At the SevenNet-l3i5 (machine-learned potential) level, InScSi2O7 (space group C2, no. 5) (+2% biaxial strain in (010), no Poisson relaxation) shows a strain energy per atom of 10.33 meV atom⁻¹ and an average in-plane stress (tensile positive) of 6.516 GPa.

According to TPSS, SiO2 (space group Cc, no. 9) (-2.4% [010] uniaxial strain) has a theoretical energy band gap of 6.29 eV. As measured, unstrained SiO2 (P3121) has a band gap of 8.6 eV (XPS valence edge plus core-level electron energy loss onset).

At the PW91 level, InCuTe2 (space group I-42d, no. 122) shows an average volume per atom of 31.0 Å^3/atom. Measurements on InCuTe2 (I-42d) find a volume of 29.33 Å³/atom (diffraction).

According to DFT-r2SCAN, AlCaLiAs2 (space group Pmmm, no. 47) has a density of states N(E) averaged over approximately EF ± 0.2 eV of 0.451 states/eV per atom.

According to MACE-MPA-0 (machine-learned potential), CaSrPI (space group Pmm2, no. 25) has a frequency of the lowest Γ-point optical mode (negative values denote imaginary frequencies) of 50.47 1/cm.

According to WC, Ga2AlN3 (space group Imm2, no. 44) (at p = 8 GPa) has a theoretical direct gap Eg,dir of 2.744 eV. Experiment gives Ga2AlN3 (alloy, P63mc) a band gap of 4.09 eV (film, photoluminescence peak).

According to DFT-r2SCAN, YSc5N6 (space group C2/m, no. 12) has an enthalpy of formation of -2.12 eV/atom.

At the DFT-PBE level, Pd3Mn (space group Pm-3m, no. 221) shows a density of states N(E) averaged over approximately EF ± 0.2 eV of 0.961 states/eV per atom, a Fermi-surface average of vF of 3.326 10⁵ m/s, a spin polarization near the Fermi level of -2.41 % and a highest spin moment of any atom of 3.694 μB. Experiment gives Pd3Mn (phase not stated) an ordered moment of 4 μB (for Mn, neutron diffraction).

According to DFT-PBE, rock-salt YSe (space group Fm-3m, no. 225) (-3% biaxial strain in (001), no Poisson relaxation) has a density of states N(E) averaged over approximately EF ± 0.2 eV of 0.476 states/eV per atom, a Fermi-surface average of vF of 8.531 10⁵ m/s, a strain energy per atom of 32.23 meV atom⁻¹ and an average in-plane stress (tensile positive) of -7.818 GPa.

According to DFT-PBE, spinel CdIn2O4 (space group Fd-3m) (remark: doubtful) has a directionally averaged hole effective mass (harmonic mean) of 3.485 mₑ.

According to vdW-DF2, BiVP2Br2 (space group P-6m2) has a theoretical energy band gap of 0.00 eV.

According to DFT (LDA), Fe2Ge3 (space group P-4c2, no. 116) has an enthalpy of formation of -0.27 eV/atom.